First-principles data

Crystal & Symmetry & System & Method & Computed smallest valence-to-conduction band gap at the same k-point [eV] & experiment \\
\hline
MgCd4Zn2Te7 & Imm2, no. 44 & - & WC & 0.941 & - \\
MoF6 (molybdenum(VI) fluoride) & P-31m, no. 162 & at 0.5 GPa & r2SCAN+D3(BJ) & 4.455 & - \\
post-perovskite magnesium metagermanate & - & - & PBEsol+D3(BJ) & 2.983 & MgGeO3 (Pbca): optical gap 5.68 eV (polycrystal, 295 K, diffuse reflectance) \\
W2MoS4Te2 & Cm & +2% uniaxial strain along [010] & HSE06+D3(BJ) & 1.817 & - \\